DFT results

We ran SevenNet-l3i5 (machine-learned potential) on L12 TiZn3 in Pm-3m, no. 221 and found that its mean atomic volume is 15.1 Å3/atom. When it is measured, the volume is 15.20 Å³/atom (diffraction).
When W2C in P-31m, no. 162 (biaxial ε∥ = +2.4%, (10-10) plane) is calculated with DFT (r2SCAN), the mean atomic volume is 12.9 Å3/atom.